First-principles data

GaZnCo₂Pt₂Hf₂ in P4̄m2, #115
functional: TM
density of states within about 0.2 eV of the Fermi energy: 0.267 states/eV per atom
spin polarization near the Fermi level: 83.40 %
max. atomic spin moment ms: 1.374 Bohr magnetons

Nb₃V₄ in R3̄m, #166, at the lattice parameters of V₄Mo₃
functional: GGA-PBEsol
density of states within about 0.2 eV of the Fermi energy: 1.537 states/eV per atom

Co in Fm3̄m, #225
functional: GGA-PBEsol
density of states within about 0.2 eV of the Fermi energy: 1.127 states/eV per atom
average vF: 3.792 10⁵ m/s
spin polarization near the Fermi level: -73.75 %
max. atomic spin moment ms: 1.701 Bohr magnetons
observed: Co (cubic close-packed (fcc), nanocrystalline, Fm-3m): ordered moment 1.8 μB (film, 21.6 nm, for Co, 300 K, SQUID magnetometry)

Ge₂Te₃ in P3̄1m, #162, uniaxially strained by +0.5% along [0001]
functional: LDA
density of states within about 0.2 eV of the Fermi energy: 0.415 states/eV per atom

IrRu₂O₆ in P3̄m1, #164
functional: GGA-PBEsol
density of states within about 0.2 eV of the Fermi energy: 0.362 states/eV per atom
G_VRH: 89.43 GPa
isotropic Young's modulus in the Voigt–Reuss–Hill (VRH) scheme: 245.3 GPa
second-order elastic constant C11: 435.4 GPa
second-order elastic constant C12: 265.4 GPa
second-order elastic constant C13: 252.8 GPa

Ni₄Co in I4/mmm, #139
functional: TASK
density of states within about 0.2 eV of the Fermi energy: 1.148 states/eV per atom
spin polarization near the Fermi level: -79.72 %
max. atomic spin moment ms: 1.945 Bohr magnetons

In₂Se in Fmm2, #42
functional: rSCAN
density of states within about 0.2 eV of the Fermi energy: 0.237 states/eV per atom
average vF: 6.996 10⁵ m/s

MoTa₂S₅Se in Cm, #8, sheared by +1.5% between the [100] and [010] axes
functional: HSE06+D3(BJ)
density of states within about 0.2 eV of the Fermi energy: 0.440 states/eV per atom
strain energy Es: 1.013 meV/atom
shear component of the stress tensor: 1.239 GPa

Fe₂MnSi₃ in Cmmm, #65
functional: BEEF-vdW
density of states within about 0.2 eV of the Fermi energy: 0.583 states/eV per atom
spin polarization near the Fermi level: -54.01 %
max. atomic spin moment ms: 1.717 Bohr magnetons

RhOsSr₂O₆ in R3̄, #148
functional: TPSS
density of states within about 0.2 eV of the Fermi energy: 0.157 states/eV per atom
spin polarization near the Fermi level: 36.46 %
max. atomic spin moment ms: 1.786 Bohr magnetons

Y2CoIr2Pd in C2/m
functional: LDA
remark: not the ground state
density of states within about 0.2 eV of the Fermi energy: 1.005 states/eV per atom
spin polarization near the Fermi level: -19.38 %
max. atomic spin moment ms: 1.165 Bohr magnetons

La3Cu2Sn4 in C2/m, -2% biaxial strain in the (100) plane
functional: r²SCAN
density of states within about 0.2 eV of the Fermi energy: 0.428 states/eV per atom
strain energy Es: 10.88 meV/atom
mean in-plane stress (negative in compression): -3.343 GPa